Simulation summary

Calculations on Y5As4Te [Immm] (on the lattice of Sc5As4Te) with PBEsol yield a computed bandgap energy of 0.0 eV.

Calculations on bismuth dioxide [C2/c] with LDA yield a computed bandgap energy of 1.1 eV. Measurements on it find an optical gap of 2.0 eV (at an unstated temperature).